First-principles data

WTiSi4 (space group P4/nmm, #129)
functional: HSE06
N(E) within ~0.4 eV of E_F: 0.272 states/eV per atom

SbS2 (space group C2/m, #12)
functional: HSE06+D3(BJ)
calculated direct band gap: 1.084 eV

Sc6TaO12 (space group R-3, #148)
functional: PBEsol
Hill shear modulus: 68.21 GPa
Young's modulus (Voigt–Reuss–Hill average): 180.3 GPa
elastic stiffness constant C11: 252.6 GPa
elastic stiffness constant C12: 135.4 GPa
elastic stiffness constant C13: 109.1 GPa
elastic stiffness constant C33: 305.6 GPa

Sn3InO (space group Pm-3m, #221), (001) plane strained biaxially by -1%
functional: PBEsol
minimum optical phonon frequency ω_min at the Γ point (imaginary modes negative): -175.4 cm⁻¹

FeCr2S4 (space group C2/m), at 12 GPa
functional: r2SCAN
longest Fe bond length in the first coordination shell: 2.226 angstrom
volumetric strain: -7.710 %

Mn5Co (space group P-62m, #189)
functional: MEAM (force field)
cell volume per atom: 12 Å³ per atom

ZrPd2In (space group P6_3/mmc, #194)
functional: r2SCAN
room-temperature resistivity: 25 μΩ-cm

KNbO3 (potassium niobate) (space group R-3, #148)
functional: SCAN+rVV10
cell volume per atom: 15 Å³ per atom
measured: KNbO3 (P4mm): volume = 12.98 Å³/atom (diffraction)

Au2AgZn (space group P4/mmm, #123)
functional: MACE-MPA-0 (machine-learned potential)
remark: without LO-TO splitting
maximum zone-center phonon frequency (no LO-TO splitting): 152 cm⁻¹

InGa3N4 (space group Pmm2, #25)
functional: DD-r2SCANH
calculated direct band gap: 2.387 eV
measured: InGa3N4 (alloy, P63mc): band gap = 2.55 eV (film, 105 nm, 295 K, optical transmission)

In2AlN2As (space group P3m1, #156)
functional: PET-OMat-S (machine-learned potential)
Hill shear modulus: 25.87 GPa
Young's modulus (Voigt–Reuss–Hill average): 70.65 GPa
elastic stiffness constant C11: 117.5 GPa
elastic stiffness constant C12: 62.52 GPa
elastic stiffness constant C13: 69.10 GPa
elastic stiffness constant C33: 162.0 GPa

AgNi2Ga (space group P4/mmm)
functional: TM
cell volume per atom: 13 Å³ per atom

tetragonal yttrium niobate (space group I4_1/a, #88), uniaxial [001] strain of -1.5%
functional: r2SCAN+D3(BJ)
cell volume per atom: 12 Å³ per atom
measured: unstrained YNbO4 (C2/c): volume = 12.22 Å³/atom (diffraction)

Nb3C2 (space group R-3c, #167)
functional: r2SCAN+SOC
N(E) within ~0.2 eV of E_F: 0.504 states/eV per atom

L10 CoPt (space group P4/mmm, #123), uniaxial [110] strain of -2.4%
functional: PBEsol
remark: without LO-TO splitting
maximum zone-center phonon frequency (no LO-TO splitting): 227 cm⁻¹

CaO2 (calcium peroxide) (space group Immm, #71)
functional: AM05
cell volume per atom: 13 Å³ per atom

TaMo8 (space group I4/mmm)
functional: r2SCAN
N(E) within ~0.2 eV of E_F: 0.483 states/eV per atom

PbMgSnHgTe4 (space group P2/m, #10)
functional: PBEsol
cell volume per atom: 29 Å³ per atom

Mn4Fe2AlPb (space group I4/mmm, #139)
functional: HSE06
magnetization M: 2.8 μB/atom

NaBiTi2O6 (space group R3)
functional: PBEsol
cell volume per atom: 12 Å³ per atom

In3GaTe2SeS (space group Cm, #8), [001], [010] shear strain component = +6.75%
functional: r2SCAN+rVV10
elastic strain energy: 10.43 meV per atom
shearing stress (τ): 1.578 GPa

CaPdAuP2 (space group I-4m2, #119)
functional: r2SCAN
ρλ along the c-axis: 17.02 10⁻¹⁶ Ω m²

SnO2 (tin dioxide) (space group P3_221, #154)
functional: AM05
calculated direct band gap: 1.982 eV
measured: SnO2 (P42/mnm): band gap = 3.5 eV (n-type electrode)

beta-hafnium molybdate (space group C2/c, #15)
functional: B3PW91
calculated energy band gap: 4.7 eV